DFT results

With HSEsol, we obtain for YInO3 (P63cm) a computed band gap of 3.60 eV. In experiments on YInO3 (P63cm), the band gap is 3.8 eV (powder, diffuse reflectance edge). Calculations on β-SeCl4 with HSE (remark: it relaxed far from the starting structure) yield a computed band gap of 4.14 eV. Calculations on erlichmanite (OsS2) (geometry optimized with r2SCAN) with G0W0@r2SCAN yield a computed band gap of 0.47 eV. When it is measured, the optical gap is 2.0 eV (298 K). Calculations on Bi2O2Se (I4/mmm) (geometry optimized with r2SCAN) with HSE06, changed by as much as spin-orbit coupling changes the semilocal one yield a computed band gap of 0.84 eV.